DFT results

In experiments on bulk MgSe (zinc blende, F-43m), the band gap is 4.05 eV (300 K). HSE06@PBE predicts that a (110) slab of zinc blende magnesium selenide (12.6 Å thick film) has a calculated smallest direct gap of 3.668 eV. HSE03 gives a (112̄0) slab of SnGeSeTe (space group R3m, no. 160) (6.3 Å thick film) a calculated smallest direct gap of 0.776 eV. HSE06@PBE gives a (010) slab of InGaAlP₃ (space group Cm, no. 8) (7.9 Å thick film) a calculated smallest direct gap of 2.329 eV. Measurements on bulk Si (BC8, Ia-3) find a band gap of 0.03 eV (direct). HSE06 gives a (110) slab of elemental silicon-III (H-terminated 4.7 Å slab) a calculated smallest direct gap of 2.917 eV. In experiments on bulk Mo0.5W0.5S2 (alloy, P63/mmc), the smallest direct gap is 1.86 eV (300 K, A exciton transition energy, exciton binding not added). GGA-PBE predicts that a 2D form of WMoS₄ (space group C2/m, no. 12) (2 monolayers) has a calculated smallest direct gap of 1.706 eV. HSE06 predicts that a (001) slab of Ba₂TiO₄ (dibarium titanate) (space group I4/mmm, no. 139) (13.5 Å thick film) has a calculated smallest direct gap of 3.266 eV. GGA-PBEsol predicts that YNaOS (space group P3m1, no. 156) has a calculated smallest direct gap of 3.426 eV. In experiments on ZnS (F-43m), the band gap is 3.66 eV (zincblende, 300 K, direct). LDA predicts that sphalerite (zinc(II) sulfide) has a calculated smallest direct gap of 1.761 eV. Experimentally, bulk NaSbO3 (ilmenite, R-3) has a band gap of 3.6 eV. r²SCAN gives a (112̄0) slab of ilmenite sodium metaantimonate (space group R3̄, no. 148) (8.0 Å thick film) a calculated smallest direct gap of 2.518 eV. HSEsol gives the (010) surface of MgV2O6 (space group C2/m) (3.5 Å film) a calculated smallest direct gap of 4.114 eV. WC gives a sheet of Mg2ZnCl6 (space group C2/m) (1 layer) a calculated smallest direct gap of 5.049 eV. HSE06 gives a (110) slab of chalcopyrite MgSnAs₂ (8.7 Å thick film) a calculated smallest direct gap of 1.712 eV. GGA-PBE predicts that a film, in (100) orientation, of HfO₂ (hafnium dioxide) (thickness ≈ 10 Å, S substituted for the outermost O) has a calculated smallest direct gap of 1.520 eV. In experiments on BP (F-43m), the smallest direct gap is 4.25 eV (film, photo- and electroreflectance). LDA predicts that wurtzite boron monophosphide has a calculated smallest direct gap of 2.717 eV. HSE06@PBE gives SnPtSe₄ (space group Imma, no. 74) a calculated smallest direct gap of 0.942 eV. HSE06 gives Cd₄SSe₃ (space group Cm, no. 8) a calculated smallest direct gap of 1.707 eV. PBE0@PBE gives the (11-20) surface of Cd2PI (space group P3m1) (4.3 Å film) a calculated smallest direct gap of 4.070 eV. HSE06 predicts that NaCO₂ (space group P2₁/c, no. 14) has a calculated smallest direct gap of 5.146 eV. In the lab, MgZn2O3 (alloy, P63mc) shows a band gap of 3.99 eV (film, optical transmission). GGA-PBEsol gives a (100) slab of MgZn₂O₃ (space group C2, no. 5) (4.8 Å thick film) a calculated smallest direct gap of 1.875 eV. GGA-PBEsol gives a film, in (001) orientation, of NaAsF₆ (sodium hexafluoroarsenate(V)) (approximately 8 Å thick, indexed in the ordered unit cell, with Cl on the outermost F sites) a calculated smallest direct gap of 3.660 eV. HSE06@PBE predicts that Bi₂O₂S (bismuth oxysulphide) (space group I4/mmm, no. 139) has a calculated smallest direct gap of 2.263 eV. GGA-PBE gives a (001) slab of Ag₂CO₃ (silver(I) carbonate) (space group P2₁/m, no. 11) (9.8 Å thick film) a calculated smallest direct gap of 1.317 eV. HSE06@PBE gives the (100) surface of Nb2CO2Se (space group P21) (5.4 Å film) a calculated smallest direct gap of 2.103 eV. HSE06 predicts that CaBe₂As₂ (space group P3̄m1, no. 164) has a calculated smallest direct gap of 2.152 eV. LDA predicts that a sheet of 1T-PtSe2 (space group P-3m1) (2 layers) has a calculated smallest direct gap of 0.736 eV. GGA-PBEsol gives the (10-11) surface of K3P (space group P63/mmc) (8.9 Å film) (remark: doubtful: the gap is so narrow that the bands may be crossed or inverted) a calculated smallest direct gap of 0.028 eV. HSE06@PBE gives a (100) slab of Li₃PS₄ (lithium orthothiophosphate) (space group I4̄2m, no. 121) (5.6 Å thick film) a calculated smallest direct gap of 3.820 eV. In experiments on SiO2 (P42/mnm), the optical gap is 8.75 eV (single crystal, 290 K, optical absorption threshold). GGA-PBE gives alpha-quartz silicon dioxide (space group P3₂21, no. 154) a calculated smallest direct gap of 6.113 eV. Experiment gives AgInS2 (I-42d) a band gap of 1.87 eV (tetragonal chalcopyrite). HSE06@PBE gives chalcopyrite AIS (space group I4̄2d, no. 122) a calculated smallest direct gap of 1.375 eV. r²SCAN gives the (0001) surface of LuOF (space group R-3m) (12.4 Å film) a calculated smallest direct gap of 5.364 eV. Experiment gives bulk InAs0.4Sb0.6 (alloy, F-43m) an optical gap of 0.1 eV (298 K, approximate composition of gap minimum; may be raised by Moss-Burstein shift, optical absorption). HSE06 gives the (11-20) surface of In5As2Sb3 (space group R3m) (6.7 Å film) a calculated smallest direct gap of 1.122 eV. GGA-PBE gives a (100) slab of TiSiO₄ (titanium orthosilicate) (space group Pmn2₁, no. 31) (7.1 Å thick film) a calculated smallest direct gap of 1.549 eV.